Computed values

## cubic La3Tl (Pm-3m)
r2SCAN results
volume: 33 Å³/atom
lab value: volume 33.75 Å³/atom (diffraction)

## monoclinic ZnGeP (C2/m)
r2SCAN shifted to the HSE06 gap results
calculated onset above band gap: 0.44 eV
onset of direct absorption at 10 per μm: 1.81 eV
direct absorption at 589 nm: 13 per μm
efficiency of an ideal solar cell 0.5 μm thick by direct absorption: 9.9 %

## triclinic KAsClF3 (P-1)
r2SCAN shifted to the HSE06 gap results
refractive index at 589 nm (at 50° from a): 1.57
refractive index at 589 nm (at 31° from c): 1.72
refractive index at 589 nm (at 12° from b): 1.74

## orthorhombic La2NiRhSn4 (Amm2)
r2SCAN results
electrons per atom (filled shells, La 5d): 2.1
band centre from the Fermi level (filled shells, La 5d): -2.22 eV
electrons per atom (filled shells, La 4f): 0.2
band centre from the Fermi level (filled shells, La 4f): -1.52 eV
electrons per atom (filled shells, Ni 3d): 8.9
band centre from the Fermi level (filled shells, Ni 3d): -1.92 eV

## SrCoAuP (P4/nmm)
r2SCAN results
states at the Fermi level per eV per atom of its element (Sr 4d): 0.45
states at the Fermi level per eV per atom of its element (Co 3d): 0.75
states at the Fermi level per eV per atom of its element (Au 5d): 0.050
states at the Fermi level per eV per atom of its element (P 3p): 0.34

## cubic In7Br9 (Pa-3)
r2SCAN+rVV10 results
calculated band gap: 1.6 eV

## NaBa2TcH6 (Fm-3m)
HSE06 results
calculated band gap: 2.1 eV

## cubic YPd12B4 (Im-3)
r2SCAN results
calculated band gap: 0.0 eV

## cubic MgHfNiIr (F-43m)
r2SCAN results
colour CIELAB (L*): 68
colour CIELAB (a*): 5
colour CIELAB (b*): 0.00
colour CIELAB (C*): 5

## ScZrIn6 (P4/mmm)
r2SCAN results
absorption of a small sphere in water (400 to 700 nm): 14 μm²/μm³
absorption of a small sphere in water (700 to 1350 nm): 4.9 μm²/μm³

## orthorhombic NpSeI (Pmmn)
r2SCAN+rVV10 results
formation energy: -1.6 eV/atom

## orthorhombic Nb2Ni3B2 (Cmmm)
r2SCAN results
permittivity at 633 nm (ε1): -0.67
permittivity at 633 nm (ε2): 25

## monoclinic Sc2Pd2BiSb (Pm)
HSE06 results
calculated band gap: 0.4 eV

## orthorhombic SrFeZr2N4 (Cmcm)
r2SCAN results
nearest neighbours (Fe–N): 1.90 Å
nearest neighbours (Zr–N): 2.13 Å
nearest neighbours (Sr–N): 2.59 Å

## monoclinic Hg3CrO2F6 (C2/m)
r2SCAN+U+rVV10 results
electron mass (at 20° from the normal to the bc plane): 25 m_e
electron mass (along b): 28 m_e

## Sc2GaB2 (Cmmm)
r2SCAN results
volume: 13 Å³/atom

## orthorhombic TiTeSe4 (Imma)
r2SCAN+rVV10 shifted to the HSE06 gap results
calculated onset above band gap: 0.34 eV
onset of direct absorption at 10 per μm: 1.10 eV
direct absorption at 589 nm: 30 per μm
efficiency of an ideal solar cell 0.5 μm thick by direct absorption: 11.7 %

## rhombohedral La2YRh9 (R-3m)
r2SCAN results
plasma frequency: 3.71 eV
rms Fermi velocity: 3.05 ×10⁵ m/s
resistivity times mean free path: 11.9 ×10⁻¹⁶ Ω m²
lowest plasma frequency: 3.13 eV
highest plasma frequency: 3.96 eV
resistivity times mean free path along best axis: 11.0 ×10⁻¹⁶ Ω m²

## orthorhombic Sr5Ag2N (Fmmm)
r2SCAN+rVV10 results
resistivity times mean free path along worst axis: 35.3 ×10⁻¹⁶ Ω m²

## hexagonal BaSrCu2 (P63mc)
r2SCAN+rVV10 results
states at the Fermi level per eV per atom of its element (Ba 5d): 0.61
states at the Fermi level per eV per atom of its element (Sr 4d): 0.50
states at the Fermi level per eV per atom of its element (Cu 3d): 0.042

## tetragonal Ca2Au3Zn4In (P-4m2)
r2SCAN results
interband ε2 (3 eV): 4.8
interband ε2 (5 eV): 5.4

## monoclinic C10H11F4N3O6 (C2)
r2SCAN+rVV10 results
formation energy: -0.7 eV/atom

## AgP3O8 (C2/m)
r2SCAN results
volume: 12 Å³/atom

## orthorhombic YMnGa4 (Pmma)
r2SCAN results
resistivity times mean free path along worst axis: 35.4 ×10⁻¹⁶ Ω m²

## monoclinic Li4TlBiO6 (C2)
r2SCAN results
calculated least direct gap with spin-orbit coupling: 2.04 eV

## monoclinic C11H9F2NO3 (P21)
HSE06 results
calculated band gap: 5.7 eV

## rhombohedral Tl3Y3SnS8 (R-3m)
r2SCAN+rVV10 results
electron effective mass: 0.44 m_e

## rhombohedral NaCmTe2 (R-3m)
r2SCAN+rVV10 results
sizes of spin moments (with spin-orbit coupling, Cm): 6.68 μB

## monoclinic Ta6W (C2/m)
r2SCAN results
resistivity times mean free path along worst axis: 8.88 ×10⁻¹⁶ Ω m²

## orthorhombic Mg5Pd6As (Cmmm)
r2SCAN results
remark: metallic, and in good metals electrons carry most of the heat
bulk over shear modulus: 4.87
longitudinal sound speed: 4.35 km/s
transverse sound speed: 1.75 km/s
mean sound speed: 1.98 km/s
Debye temperature: 236 K
minimum lattice thermal conductivity: 0.70 W/(m K)

## KSrHgBi (F-43m)
r2SCAN+rVV10 results
nearest neighbours (K–Bi): 3.52 Å
nearest neighbours (K–Hg): 3.52 Å
nearest neighbours (Sr–Hg): 3.52 Å

## CaNbAl11 (C2/m)
r2SCAN results
unscreened plasma energy of free electrons: 4.35 eV
least unscreened plasma energy over polarisations: 3.47 eV
lowest plasmon: 15.54 eV
plasmonic quality −ε1/ε2 at 633 nm: 0.35
sunlight absorbed by an opaque piece: 30 %
daylight through a 10 nm film: 11 %